At the GGA-PBE level, the neutral point defect V_Se in HfSSe (P3m1) (27-atom supercell) shows a calculated largest eigenvalue gap in the neighborhood of the Fermi level of 1.089 eV and a calculated E_LUMO − E_HOMO of 0.000 eV.

At the GGA-PBEsol level, a neutral Al vacancy (site 1 of 3) in InAl5N6 (R3) (24-atom cell) shows a calculated largest eigenvalue gap in the neighborhood of the Fermi level of 1.925 eV and a calculated E_LUMO − E_HOMO of 0.000 eV.

According to PBE0@PBE, CaPbF₄ (R3̄m) (-1% biaxial strain in the (0001) plane ({111} of the parent cubic lattice)) has a calculated largest eigenvalue gap in the neighborhood of the Fermi level of 6.588 eV and a calculated E_LUMO − E_HOMO of 6.588 eV.

At the HSE06@PBE level, the point defect P_O in a sheet of tin(IV) oxide (SnO₂) (with 7.14% phosphorus) shows a calculated largest eigenvalue gap in the neighborhood of the Fermi level of 1.649 eV, a calculated E_LUMO − E_HOMO of 1.280 eV, a M_tot per cell of 1 μ_B and a maximum local spin moment of 0.253 μ_B.

In experiments on MoTe2 (P63/mmc), the band gap is 1.0 eV (2H). At the WC level, 2H-molybdenum(IV) telluride shows a calculated largest eigenvalue gap in the neighborhood of the Fermi level of 0.679 eV and a calculated E_LUMO − E_HOMO of 0.679 eV.

According to GGA-PBE, AuAlO₂ (R3̄m) has a calculated largest eigenvalue gap in the neighborhood of the Fermi level of 0.588 eV and a calculated E_LUMO − E_HOMO of 0.588 eV.

As measured, undoped TiO2 (phase not stated) has a band gap of 3.2 eV. According to PBE+U, the point defect F_O in titanium(IV) oxide (TiO₂) (Fd3̄m) (1 out of 16) has a calculated largest eigenvalue gap in the neighborhood of the Fermi level of 3.611 eV and a calculated E_LUMO − E_HOMO of 0.000 eV.

Experiment gives In0.25Ga0.75As (alloy, F-43m) a band gap of 1.18 eV (film, strained on GaAs, optical measurement). At the GGA-PBE level, a neutral As vacancy (next to 2 Ga and 2 In) in InGa3As4 (Amm2) (32-atom cell) (remark: doubtful: the moment doesn't fit the electron count, so bands are partly filled on this k-mesh) shows a calculated largest eigenvalue gap in the neighborhood of the Fermi level of 0.236 eV and a calculated E_LUMO − E_HOMO of 0.000 eV.

According to r²SCAN, ordered Sn₀.₅Ge₀.₅O₂ (I4₁/a) has a calculated largest eigenvalue gap in the neighborhood of the Fermi level of 1.565 eV and a calculated E_LUMO − E_HOMO of 1.565 eV.

According to HSE, the point defect In_Pb in ordered PbHf₀.₅Ti₀.₅O₃ (I4mm) (1 out of 8) (remark: doubtful) has a calculated largest eigenvalue gap in the neighborhood of the Fermi level of 1.343 eV.

According to HSE, Sr₂HfSnO₆ (C2/m) has a calculated largest eigenvalue gap in the neighborhood of the Fermi level of 5.888 eV and a calculated E_LUMO − E_HOMO of 5.888 eV.

At the GGA-PBE level, the neutral point defect P_As (site 1 of 2) in ordered In₀.₆Ga₀.₄P₀.₆As₀.₄ (Cm) (30-atom supercell) shows a calculated largest eigenvalue gap in the neighborhood of the Fermi level of 0.214 eV and a calculated E_LUMO − E_HOMO of 0.214 eV.

As measured, undoped In2O3 (corundum type, R-3c) has a band gap of 3.0 eV (approximate). At the GGA-PBEsol level, the point defect Ga_In in corundum-type indium sesquioxide (with 25% gallium) shows a calculated largest eigenvalue gap in the neighborhood of the Fermi level of 1.062 eV and a calculated E_LUMO − E_HOMO of 1.062 eV.

Experiment gives ZnS (P63mc) a band gap of 3.84 eV (6H). At the GGA-PBE level, 6H-zinc(II) sulfide shows a calculated largest eigenvalue gap in the neighborhood of the Fermi level of 2.033 eV and a calculated E_LUMO − E_HOMO of 2.033 eV.

According to PBE0, the neutral point defect V_Ti in tetragonal perovskite lead titanium oxide (30-atom supercell) has a calculated largest eigenvalue gap in the neighborhood of the Fermi level of 1.926 eV and a calculated E_LUMO − E_HOMO of 1.285 eV.

When undoped Si3N4 (amorphous) is measured, the band gap is 5.0 eV (stoichiometric). According to DFT-LDA, the point defect O_N in willemite-II trisilicon tetranitride (with 6.25% oxygen) has a calculated largest eigenvalue gap in the neighborhood of the Fermi level of 3.675 eV and a calculated E_LUMO − E_HOMO of 0.000 eV.

According to r²SCANh, ScGaO₃ (C2/m) has a calculated largest eigenvalue gap in the neighborhood of the Fermi level of 5.065 eV and a calculated E_LUMO − E_HOMO of 5.065 eV.

According to GGA-PBE, the neutral point defect Sn_Hf (8-fold site) in ordered HfSn₀.₅Si₀.₅O₄ (I4̄m2) (24-atom supercell) has a calculated largest eigenvalue gap in the neighborhood of the Fermi level of 2.433 eV and a calculated E_LUMO − E_HOMO of 2.433 eV.

In the lab, Ga3Te2Se (alloy, C2/m) shows a band gap of 1.78 eV (nanostructure, room-temperature photoluminescence). According to PBE+D3(BJ), Ga₃Te₂Se (C2/m) has a calculated largest eigenvalue gap in the neighborhood of the Fermi level of 0.882 eV and a calculated E_LUMO − E_HOMO of 0.882 eV.

According to BLYP, the neutral point defect V_Ta in NaTaN₂ (R3̄m) (28-atom supercell) (remark: doubtful: the moment doesn't fit the electron count, so bands are partly filled on this k-mesh) has a calculated largest eigenvalue gap in the neighborhood of the Fermi level of 1.684 eV and a calculated E_LUMO − E_HOMO of 0.000 eV.

Measurements on Ge0.2Si0.8 (alloy, amorphous) find an optical gap of 1.62 eV (film, hydrogenated (a-Si1-xGex:H), glow discharge). According to GGA-PBEsol, ordered Ge₀.₂Si₀.₈ (R3m) has a calculated largest eigenvalue gap in the neighborhood of the Fermi level of 0.435 eV and a calculated E_LUMO − E_HOMO of 0.435 eV.

Measurements on HfO2 (phase not stated) find a band gap of 6.0 eV (gate oxide). At the HSE level, the point defect F_O in tetragonal hafnium dioxide (with 25% fluorine) (remark: doubtful) shows a calculated largest eigenvalue gap in the neighborhood of the Fermi level of 4.654 eV, a M_tot per cell of 0.998 μ_B and a maximum local spin moment of 0.654 μ_B.

Measurements on undoped SrTiO3 (perovskite, Pm-3m) find a band gap of 3.25 eV (indirect). According to GGA-PBE, the point defect Ni_Ti in cubic strontium titanium oxide (1 out of 8) (remark: doubtful: the k-points may have missed a band edge, or a crossing of bands) has a calculated largest eigenvalue gap in the neighborhood of the Fermi level of 0.831 eV.

At the PBE+D3(BJ) level, Al₂B₃N₅ (Cm) shows a calculated largest eigenvalue gap in the neighborhood of the Fermi level of 3.010 eV and a calculated E_LUMO − E_HOMO of 3.010 eV.

As measured, SiO2 (P3221) has a band gap of 9.0 eV (quartz, approximate). According to HSE, alpha-quartz SiO2 (P3221) has a calculated largest eigenvalue gap in the neighborhood of the Fermi level of 7.691 eV and a calculated E_LUMO − E_HOMO of 7.691 eV.

At the r²SCAN level, the point defect Zn_In (next to 2 As and 2 P) in In₃Ga₃P₅As (Cm) (with 11.1% zinc) shows a calculated largest eigenvalue gap in the neighborhood of the Fermi level of 0.906 eV and a calculated E_LUMO − E_HOMO of 0.000 eV.

As measured, Mg0.5Zn0.5O (alloy, P63mc) has a band gap of 4.5 eV (film). According to HSE, the neutral point defect V_Zn in ordered Mg₀.₅Zn₀.₅O (Pmn2₁) (32-atom supercell under +0.8% (001) biaxial strain ({0001} of the parent hexagonal lattice)) has a calculated largest eigenvalue gap in the neighborhood of the Fermi level of 2.640 eV, a calculated E_LUMO − E_HOMO of 0.052 eV, a M_tot per cell of 2 μ_B and a maximum local spin moment of 0.434 μ_B.

At the r²SCAN+D3(BJ) level, the point defect Cl_S (site 1 of 4) in ordered W₀.₇₅Mo₀.₂₅SSe (Pm) (1 out of 8) shows a calculated largest eigenvalue gap in the neighborhood of the Fermi level of 0.804 eV and a calculated E_LUMO − E_HOMO of 0.000 eV.

At the HSE level, Sn3GeO8 (Immm) shows a calculated largest eigenvalue gap in the neighborhood of the Fermi level of 2.765 eV and a calculated E_LUMO − E_HOMO of 2.765 eV.

At the revPBE level, P substituting for O (site 3 of 4) in HfSn3O8 (Pmmm) (1 in 16) shows a calculated largest eigenvalue gap in the neighborhood of the Fermi level of 0.357 eV and a calculated E_LUMO − E_HOMO of 0.357 eV.

According to GGA-PBEsol, the point defect Ga_Zn in perovskite potassium zinc trifluoride (with 25% gallium) has a calculated largest eigenvalue gap in the neighborhood of the Fermi level of 2.573 eV and a calculated E_LUMO − E_HOMO of 0.000 eV.

In the lab, undoped Cd0.5Zn0.5Se (alloy, F-43m) shows a band gap of 2.1 eV (experimental value quoted from Adachi's 2009 compilation). According to GGA-PBE, the neutral point defect V_Zn in ordered Cd₀.₅Zn₀.₅Se (R3m) (28-atom supercell) (remark: doubtful: the moment doesn't fit the electron count, so bands are partly filled on this k-mesh) has a calculated largest eigenvalue gap in the neighborhood of the Fermi level of 0.894 eV and a calculated E_LUMO − E_HOMO of 0.000 eV.